First-principles data

At the r²SCAN level, In2Ga2Al2AsN5 (space group C2) shows a volume of 13.9 Å³/atom. At the r²SCAN level, Pd5NiGe4 (space group Pm) (-0.75% uniaxial strain along [100]) shows a volume of 15.6 Å³/atom. According to GGA-PBEsol, intermetallic CuAg$_5$Sn$_2$ (space group #6) (-1% uniaxial strain parallel to [001]) has a volume of 17.4 Å³/atom. At the PET-OMat-S (machine-learned potential) level, the ruthenium cobalt lead oxide RuCoPbO$_6$ (space group #149) shows a volume of 12.5 Å³/atom. According to rev-vdW-DF2, TiRe2S4Se2 (space group P3m1) (at 2 GPa) has a volume of 19.0 Å³/atom. According to HSE06+D3(BJ), C2H3N (space group P21/c) (at 3 GPa) has a volume of 8.4 Å³/atom. Experimentally, C2H3N (P21/c) at ambient pressure has a volume of 11.06 Å³/atom (201 K, diffraction). According to r²SCAN, TiGeO$_4$ (space group #115) has a volume of 9.9 Å³/atom. According to r²SCAN, intermetallic BaIrRh$_2$In$_4$ (space group #166) (+3% (11$\bar{2}$0) biaxial strain) has a volume of 23.6 Å³/atom. According to r²SCAN, intermetallic TaCoAl (space group #189) has a volume of 14.1 Å³/atom. At the MACE-MPA-0 (machine-learned potential) level, the molybdenum ruthenium germanide MoRuGe (space group #187) shows a volume of 14.7 Å³/atom. According to GGA-PBEsol, intermetallic YZrTiNi$_9$ (space group #160) (+1% (0001) biaxial strain) has a volume of 13.0 Å³/atom. According to GGA-PBEsol, CsTlCd2Sb2 (space group P-3m1) has a volume of 32.7 Å³/atom. At the rVV10 level, C$_6$H$_{14}$N$_4$O$_6$ (space group #14) (+4.5% (100) biaxial strain) shows a volume of 8.8 Å³/atom. Measurements on unstrained C6H14N4O6 (P21/c) find a volume of 9.17 Å³/atom (100 K, diffraction). At the HSE level, the manganese iron cobalt carbide Mn$_2$FeCoC$_4$ (space group #82) (-1.2% uniaxial strain parallel to [001]) (remark: doubtful) shows a volume of 10.3 Å³/atom. At the EAM (force field) level, Co4Ni5Pt (space group Amm2) shows a volume of 11.2 Å³/atom. At the GAM level, the titanium tantalum thallium carbide Ti$_3$TaTl$_2$C$_2$ (space group #156) shows a volume of 15.6 Å³/atom. At the EAM (force field) level, intermetallic Ti$_3$Al (space group #194) shows a volume of 17.2 Å³/atom. Experiment gives it a volume of 16.72 Å³/atom (300 K, diffraction). According to HSE06+D3, fcc Ar (space group #225) (at p = 4 GPa) has a volume of 27.2 Å³/atom. At the LDA level, SbBr$_3$ (space group #162) shows a volume of 31.6 Å³/atom. Experiment gives SbBr3 (P212121) a volume of 34.39 Å³/atom (diffraction). According to MACE-MPA-0 (machine-learned potential), CuAgSb2S4 (space group Pmn21) has a volume of 23.1 Å³/atom. At the GGA-PBEsol level, Ga$_4$As$_3$Sb (space group #115) shows a volume of 24.3 Å³/atom. At the HSE level, the magnesium indium aluminum selenide MgInAlSe$_4$ (space group #82) shows a volume of 27.5 Å³/atom. According to BEEF-vdW, the zinc bismuth telluride ZnBi$_2$Te (space group #160) has a volume of 36.7 Å³/atom. According to EAM (force field), Ag7Pb3 (space group C2/m) (at 10 GPa) has a volume of 18.8 Å³/atom. At the GGA-PBEsol level, KPH (space group #1) (-3% uniaxial strain parallel to [100]) shows a volume of 23.2 Å³/atom. At the PET-MAD-S 1.6 (machine-learned potential) level, Cs$_3$AsS$_4$ (space group #217) shows a volume of 36.8 Å³/atom. At the rev-vdW-DF2 level, SnReSe4 (space group P2/m) shows a volume of 23.2 Å³/atom. According to GGA-PBEsol, the scandium manganese carbide ScMnC$_2$ (space group #129) has a volume of 10.1 Å³/atom. According to r²SCAN, YCuO3 (space group Pbcm) has a volume of 12.1 Å³/atom. At the MACE-MPA-0 (machine-learned potential) level, La$_4$GePTe$_2$ (space group #65) shows a volume of 31.7 Å³/atom. At the r2SCAN+D3(BJ)-ATM level, Mg2CdY3Cu3 (space group Amm2) (-2.25% biaxial strain in the (001) plane) shows a volume of 20.3 Å³/atom. At the r²SCAN level, AgPbSeF (space group P4/nmm) shows a volume of 20.3 Å³/atom.